LDA run on SiAsS in P-1, No. 2, uniaxial strain ε = +2.4% along [100] (remark: doubtful: it relaxed to a cell whose proportions differ from the given one's by over 8%; without LO-TO splitting) finished: highest optical phonon frequency at Γ = 533 1/cm
PET-OMAD-S (machine-learned potential) run on SrRu2BGe2 in P4/mmm, No. 123 (remark: without LO-TO splitting) finished: highest optical phonon frequency at Γ = 566 1/cm
HSE06 run on TiMoNiAl in F-43m, No. 216 (remark: without LO-TO splitting) finished: highest optical phonon frequency at Γ = 322 1/cm
mTASK run on rocksalt barium telluride in Fm-3m, No. 225, +0.75% isotropic strain within the (001) plane finished: computed bandgap = 3.49 eV
HSE06 run on TiMo2Mn in F-43m, No. 216, same cell size and shape as WMo2Mn finished: computed bandgap = 0.00 eV
MS-B86bl run on HfFeIrZn in F-43m finished: mean density of states in a window of roughly ±0.2 eV centred on EF = 0.979 states/eV per atom, Fermi velocity averaged over the Fermi surface = 2.181 10⁵ m/s, spin polarization near the Fermi level = -75.09 %, max. atomic spin moment ms = 1.059 μ_B
PBEsol run on YBiO3 in R3c, No. 161 finished: computed bandgap = 3.12 eV; vs experimental value: YBiO3 (defective fluorite-type cubic, Fm-3m): smallest direct gap = 3.6 eV (film, spectroscopic ellipsometry and optical transmission)
DSH run on ScZn3GaO6 in R3m finished: computed bandgap = 4.74 eV